{"compound": "MgZn3O4", "space_group": "Amm2", "method": "LDA (VWN)", "computed lowest direct bandgap [eV]": 1.209, "experiment": "Mg0.25Zn0.75O (alloy, wurtzite, P63mc): band gap = 3.8 eV (film, 300 K, optical absorption)"}
{"compound": "MgZnAsCl", "space_group": "P3m1", "method": "HSE", "computed lowest direct bandgap [eV]": 0.348}
{"compound": "LiCuCl2", "space_group": "R-3m", "method": "PW91", "computed lowest direct bandgap [eV]": 1.986}
{"compound": "PbAl2HfO6", "space_group": "P4/mmm", "method": "HSEsol", "computed lowest direct bandgap [eV]": 4.003}